[DFT (PBEsol)] Ga2STe2 [Imm2], -0.75% biaxial strain in the (100) plane (remark: doubtful: two programs disagree under PBEsol): hole eff. mass (directional harmonic avg.) = 0.251 m0
[DFT (PBEsol)] CdMg2S4Zn [No. 156], ordering with P3m1 symmetry, 20% of pairs unlike: volume per atom = 22.2 Å3/atom
[r²SCAN+SOC] SiTi3 [No. 225]: density of electronic states g(E) within roughly 0.2 eV on either side of the Fermi level = 0.522 states/eV per atom, largest local spin magnetic moment μ_spin = 1.195 μB, maximum absolute site-resolved orbital moment m_orb = 0.014 μB
[DFT (PBEsol)] AgAl3Ti [No. 156], under 5 GPa pressure: volume per atom = 17.0 Å3/atom
[MACE-MPA-0 (machine-learned potential)] AlInMgO6Si [No. 146] (remark: without LO-TO splitting): highest-frequency Γ mode without LO–TO splitting = 711 cm-1
[HISS] SbSc4Te4 [No. 12], uniaxial [001] strain of -1%: density of electronic states g(E) within roughly 0.2 eV on either side of the Fermi level = 0.246 states/eV per atom, strain energy = 0.564 meV per atom, σ_uniaxial (tensile > 0) = -0.671 GPa
[TASK] GaS2SbSe [No. 36]: median energy of optical transitions = 5.224 eV
[r²SCAN+rVV10] SnTe [Pnma]: volume per atom = 32.4 Å3/atom [measured: SnTe (Fm-3m): volume = 31.11 Å³/atom (diffraction)]
[DFT (PBEsol)] AlC3Cr2Ta2 [No. 194], under biaxial strain of +1% in the (0001) plane: density of electronic states g(E) within roughly 0.4 eV on either side of the Fermi level = 0.476 states/eV per atom, spin polarization near the Fermi level = 9.99 %, largest local spin magnetic moment μ_spin = 1.050 μB, strain energy = 2.721 meV per atom, half-trace of the in-plane stress tensor (compression negative) = 4.133 GPa
[DFT (PBEsol)] orthorhombic perovskite barium metatitanate: volume per atom = 12.8 Å3/atom [measured: volume = 12.85 Å³/atom (diffraction)]
[GW (G₀W₀@HSE06)] Ag3PS4 (silver orthothiophosphate) [No. 121], biaxially strained by -3% in the (001) plane, cell otherwise fixed: calculated bandgap energy = 2.52 eV [measured: unstrained Ag3PS4 (Pmn21): band gap = 2.43 eV (powder, diffuse reflectance)]
[PBEsol+SOC] EuPd [Cmcm]: largest local spin magnetic moment μ_spin = 6.467 μB, maximum absolute site-resolved orbital moment m_orb = 0.524 μB
[PET-OMat-S (machine-learned potential)] Ge2Mg2S3Se [No. 166] (remark: without LO-TO splitting): highest-frequency Γ mode without LO–TO splitting = 338 cm-1
[HSE06+D3] AlGa3SSe3 [No. 156], under biaxial strain of -0.75% in the (0001) plane: calculated bandgap energy = 2.02 eV
[evGW@r²SCAN] CdLi2Te2 [No. 11], under 1 GPa pressure: calculated minimum direct energy gap = 2.074 eV
[PBEsol+D3(BJ)] LiCaH3 [Pm-3m] (remark: without LO-TO splitting): highest-frequency Γ mode without LO–TO splitting = 1329 cm-1
[DFT (PBEsol)] Co2PtNi2Al5 [Amm2]: volume per atom = 12.1 Å3/atom
[DFT (PBEsol)] AlInLa2O6 [No. 148]: electron effective mass m* = 0.69 m0
[LDA (VWN)] Br (elemental bromine) [No. 139]: density of electronic states g(E) within roughly 0.2 eV on either side of the Fermi level = 0.445 states/eV per atom, average electron speed at the Fermi level = 12.32 10⁵ m/s
[HSE06 hybrid DFT] SSe4SnZn4 [No. 160]: density of electronic states g(E) within roughly 0.2 eV on either side of the Fermi level = 0.104 states/eV per atom
[HSE06 hybrid DFT] Sb4SrZn4 [No. 87]: enthalpy of formation = -0.14 eV per atom
[EAM (force field)] Ag5Al4 [Immm], +2.4% biaxial strain in the (010) plane: strain energy = 7.877 meV per atom, half-trace of the in-plane stress tensor (compression negative) = 2.900 GPa
[r2SCAN meta-GGA] AlAsGa6N6 [No. 160], under 2 GPa pressure: cell parameter a = 3.220 Å, c-axis lattice parameter = 57.85 Å, mass per unit volume = 5.794 g/cc, average nearest-neighbor distance = 1.970 Å, mean bond length between the N site and its 4 nearest neighbours = 1.955 Å
[r²SCAN+D3(BJ)] β-oxygen, under biaxial strain of -2% in the (0001) plane (remark: doubtful: two programs disagree under rVV10): volume per atom = 17.6 Å3/atom
[rVV10] CH7Ga3O [No. 2], under biaxial strain of -2.4% in the (010) plane: cell parameter a = 6.309 Å, lattice parameter b = 7.086 Å, c-axis lattice parameter = 8.379 Å, mass per unit volume = 2.356 g/cc, average nearest-neighbor distance = 1.505 Å, shortest bond length from Ga to its first coordination sphere = 1.551 Å
[HSE06+D3(BJ)] CaO3Sb [No. 148]: calculated bandgap energy = 0.00 eV
[SOGGA11-X] CO2 (carbon dioxide) [No. 136], under 4 GPa pressure: calculated minimum direct energy gap = 11.08 eV
[DFT (PBEsol)] Ga3Nb2 [No. 63]: enthalpy of formation = -0.17 eV per atom
[AM05] Al4NP2Sb [No. 1]: density of electronic states g(E) within roughly 0.4 eV on either side of the Fermi level = 0.137 states/eV per atom
[r2SCAN meta-GGA] Nb15Co [Cmmm], -1.6% uniaxial strain along [010]: density of electronic states g(E) within roughly 0.4 eV on either side of the Fermi level = 1.151 states/eV per atom, strain energy = 0.756 meV per atom, σ_uniaxial (tensile > 0) = -0.709 GPa
[HSE06 hybrid DFT] LuAlO3 (lutetium orthoaluminate) [No. 160], lattice fixed to that of BiAlO3: strong-absorption onset (α = 10 μm⁻¹) = 6.689 eV, 589 nm reflectivity = 9.800 %, optical constant n at 589 nm = 1.911, extinction coefficient k at 589 nm = 0.000, optical constant n at 193 nm = 2.392, extinction coefficient k at 193 nm = 0.095 [measured: unstrained LuAlO3 (Pnma): refractive index = 1.94 (298 K, Ce-activated)]
[r²SCAN+rVV10] ReTe4W [No. 59]: density of electronic states g(E) within roughly 0.4 eV on either side of the Fermi level = 0.320 states/eV per atom